Calculated properties

## ScAlN2 [P3m1]
GGA-PBEsol results
directionally averaged hole effective mass (harmonic mean): 2.902 m_0

## Mo1 N2 Nb1 [P63/mmc]
r²SCAN results
electronic density of states near the Fermi level (within about 0.2 eV): 0.274 states/eV per atom

## wurtzite magnesium monosulfide
GGA-PBEsol results
remark: without LO-TO splitting
highest Γ-point phonon frequency: 339 cm-1
experiment: MgS (Fm-3m): highest zone-centre phonon 240 cm⁻¹ (infrared spectroscopy)

## Lu1 Ni2 Si2 [I4/mmm]
LDA results
remark: doubtful: it includes the strain energy of another functional's geometry
formation energy from the elements: -0.9 eV/atom